First-principles data

| Crystal | Space group | Case | Theory | Remark | Result | experimental value |
|---|---|---|---|---|---|---|
| ZrTiAs₂ | P3̄m1 | (112̄0)-oriented surface, 7.4 Å slab | SG4 | doubtful: it includes the strain energy of another functional's geometry | surface energy per unit area 1.62 J/m² | - |
| Hf₃TiS₄Se₄ | Cm | two-dimensional (2D) nanosheet, number of layers: 2 | HSE06+D3 | - | energy of cleavage 0.24 J/m² | - |
| WMo | Fd3̄m | (111)-oriented surface, 7.3 Å slab | TM | - | vacuum work function 4.32 eV | - |
| IrPtSi | F4̄3m | (110)-oriented surface, 9.9 Å slab | HSE06 hybrid DFT | doubtful: it includes the strain energy of another functional's geometry | surface energy per unit area 2.25 J/m² | - |
| Pb₅SSe₂Te₂ | C2/m | (010)-oriented surface, 4.4 Å slab | HSEsol | - | E_vac − E_CBM 3.20 eV | - |
| Ga₂Al₆As₅Sb₃ | Cm | neutral Sb vacancy (site 2 of 3), cell size N_atoms = 48 | DFT (PBEsol) | doubtful: it relaxed to a cell whose proportions differ from the given one's by over 8% | net magnetic moment of the simulation cell (spin only) 0.063 μB; maximum spin magnetic moment on a single atom 0.008 μB | - |
| CaCo₂P₂ | P4/nmm | (100)-oriented surface, 3.8 Å slab | BEEF-vdW | doubtful: it includes the strain energy of another functional's geometry | surface energy per unit area 1.07 J/m² | - |
| FeZn2 | Cmcm | (110) surface, 10.2 Å film | DFT (PBEsol) | - | vacuum work function 4.41 eV | - |
| Hf₄Ti₂Al₃C₃ | C2/c | substitutional N on the C site (site 2 of 2), 1 of 6 replaced | r2SCAN meta-GGA | doubtful | substitution energy -1.76 eV | - |
| ScCoPdZn | F4̄3m | - | SOGGA11 | - | DOS within ~0.4 eV of EF 0.536 states/eV per atom | - |
| RuIr₈ | I4/mmm | (110)-oriented surface, 11.5 Å slab | DFT (PBEsol) | - | surface energy per unit area 3.26 J/m² | - |
| Ga₂PAs | P2₁/m | (010)-oriented surface, 9.8 Å slab | HSE06 hybrid DFT | - | mean distance to the closest neighbouring atom 2.339 Å; film thickness (nucleus to nucleus) 8.401 Å; shortest nearest-neighbor distance 2.280 Å | - |
| SrMg₄ | I4/m | - | DFT (PBEsol) | - | DOS within ~0.2 eV of EF 0.496 states/eV per atom | - |
| NbTe2 | Cm | - | HSE06+D3(BJ) | - | volume 24.2 Å³/atom | NbTe2 (C2/m): volume = 26.20 Å³/atom (diffraction) |
| LuIr₃B₂ | P6/mmm | substitutional Sc on the Lu site, 1 of 6 replaced | AM05 | doubtful: it includes the strain energy of another functional's geometry | substitution energy 0.29 eV | - |
| β-aluminum titanate | - | substitutional Cd on the Al site, 1 of 12 replaced | DFT (PBEsol) | - | substitution energy 7.56 eV | - |